Relaxed structures from a DFT study of 2H-MoSe2 (P63/mmc) with P on 1% of the Se sites (3.2×10²⁰ cm⁻³); bulk layered crystal, periodic array of neutral dopants, at the undoped r2SCAN+rVV10 lattice

They can include metastable forms, forms that only their symmetry keeps from distorting, and reference structures, such as a clean host or a free molecule. Many lattices were held, and may come from another functional.

A doped cell (50 Mo, 1 P and 99 Se atoms, net moment 0.1 μB), relaxed in r2SCAN+rVV10 on the undoped crystal's lattice:
150
Lattice="0 0 -13.0926 8.2634 -14.3126 0 -16.5267 0 0" pbc="T T T"
Se -6.611 -13.358 -11.47
Se -3.309 -13.357 -11.474
Se 0 -13.358 -11.477
Se 3.309 -13.357 -11.474
Se 6.611 -13.358 -11.47
Se -8.263 -10.497 -11.47
Se -4.961 -10.498 -11.471
Se -1.654 -10.496 -11.476
Se 1.654 -10.496 -11.476
Se 4.961 -10.498 -11.471
Se -9.915 -7.637 -11.474
Se -6.611 -7.637 -11.474
Se -3.306 -7.634 -11.476
Se 0 -7.633 -11.478
Se 3.306 -7.634 -11.476
Se -11.569 -4.771 -11.477
Se -8.263 -4.773 -11.478
Se -4.957 -4.771 -11.477
Se -1.652 -4.769 -11.476
Se 1.652 -4.769 -11.476
Se -13.224 -1.906 -11.474
Se -9.918 -1.907 -11.478
Se -6.609 -1.907 -11.478
Se -3.302 -1.906 -11.474
Se 0 -1.905 -11.471
Mo -8.263 -12.404 -9.808
Mo -4.96 -12.405 -9.809
Mo -1.653 -12.405 -9.816
Mo 1.653 -12.405 -9.816
Mo 4.96 -12.405 -9.809
Mo -9.914 -9.543 -9.809
Mo -6.612 -9.543 -9.809
Mo -3.306 -9.542 -9.815
Mo 0 -9.542 -9.817
Mo 3.306 -9.542 -9.815
Mo -11.568 -6.679 -9.816
Mo -8.263 -6.679 -9.815
Mo -4.959 -6.679 -9.816
Mo -1.653 -6.679 -9.817
Mo 1.653 -6.679 -9.817
Mo -13.221 -3.816 -9.816
Mo -9.916 -3.817 -9.818
Mo -6.611 -3.817 -9.818
Mo -3.306 -3.816 -9.816
Mo 0 -3.816 -9.815
Mo -14.874 -0.952 -9.809
Mo -11.569 -0.954 -9.815
Mo -8.263 -0.954 -9.818
Mo -4.958 -0.954 -9.815
Mo -1.652 -0.952 -9.809
Se -3.304 -13.36 -8.154
Se 0 -13.36 -8.158
Se 3.304 -13.36 -8.154
Se -4.957 -10.495 -8.152
Se -1.652 -10.496 -8.157
Se 1.652 -10.496 -8.157
Se 4.957 -10.495 -8.152
Se -9.916 -7.631 -8.154
Se -6.611 -7.631 -8.154
Se -3.305 -7.632 -8.157
Se 0 -7.633 -8.158
Se 3.305 -7.632 -8.157
Se -11.568 -4.77 -8.158
Se -8.263 -4.77 -8.158
Se -4.959 -4.77 -8.158
Se -1.654 -4.771 -8.157
Se 1.654 -4.771 -8.157
Se -13.22 -1.909 -8.154
Se -9.915 -1.909 -8.158
Se -6.612 -1.909 -8.158
Se -3.307 -1.909 -8.154
Se 0 -1.91 -8.152
Se -6.615 -13.356 -8.145
Se 6.615 -13.356 -8.145
Se -8.263 -10.501 -8.145
Se -4.975 -12.403 -4.936
Se -1.654 -12.402 -4.938
Se 1.654 -12.402 -4.938
Se 4.975 -12.403 -4.936
Se -9.909 -9.557 -4.936
Se -6.618 -9.557 -4.936
Se -3.3 -9.539 -4.941
Se 0 -9.54 -4.939
Se 3.3 -9.539 -4.941
Se -11.569 -6.682 -4.938
Se -8.263 -6.684 -4.936
Se -4.957 -6.682 -4.938
Se -1.651 -6.68 -4.939
Se 1.651 -6.68 -4.939
Se -13.224 -3.816 -4.938
Se -9.916 -3.817 -4.936
Se -6.61 -3.817 -4.936
Se -3.303 -3.816 -4.938
Se 0 -3.822 -4.941
Se -11.573 -0.952 -4.936
Se -8.263 -0.954 -4.936
Se -4.954 -0.952 -4.936
Se -14.884 -0.94 -4.936
Se -1.643 -0.94 -4.936
P -8.263 -12.404 -4.8
Mo -3.308 -13.355 -3.279
Mo 0 -13.357 -3.279
Mo 3.308 -13.355 -3.279
Mo -6.636 -13.344 -3.274
Mo 6.636 -13.344 -3.274
Mo -8.263 -10.525 -3.274
Mo -4.95 -10.491 -3.283
Mo -1.651 -10.493 -3.279
Mo 1.651 -10.493 -3.279
Mo 4.95 -10.491 -3.283
Mo -9.918 -7.637 -3.279
Mo -6.609 -7.637 -3.279
Mo -3.303 -7.634 -3.279
Mo 0 -7.633 -3.278
Mo 3.303 -7.634 -3.279
Mo -11.57 -4.772 -3.279
Mo -8.263 -4.773 -3.277
Mo -4.957 -4.772 -3.279
Mo -1.651 -4.773 -3.279
Mo 1.651 -4.773 -3.279
Mo -13.225 -1.908 -3.279
Mo -9.918 -1.907 -3.277
Mo -6.608 -1.907 -3.277
Mo -3.301 -1.908 -3.279
Mo 0 -1.917 -3.283
Se -8.263 -12.404 -1.582
Se -4.958 -12.395 -1.622
Se -1.654 -12.402 -1.621
Se 1.654 -12.402 -1.621
Se 4.958 -12.395 -1.622
Se -9.924 -9.546 -1.622
Se -6.603 -9.546 -1.622
Se -3.303 -9.54 -1.62
Se 0 -9.541 -1.618
Se 3.303 -9.54 -1.62
Se -11.57 -6.681 -1.621
Se -8.263 -6.685 -1.621
Se -4.957 -6.681 -1.621
Se -1.652 -6.68 -1.618
Se 1.652 -6.68 -1.618
Se -13.224 -3.817 -1.621
Se -9.917 -3.817 -1.619
Se -6.61 -3.817 -1.619
Se -3.303 -3.817 -1.621
Se 0 -3.819 -1.62
Se -14.882 -0.959 -1.622
Se -11.574 -0.951 -1.621
Se -8.263 -0.953 -1.619
Se -4.953 -0.951 -1.621
Se -1.645 -0.959 -1.622
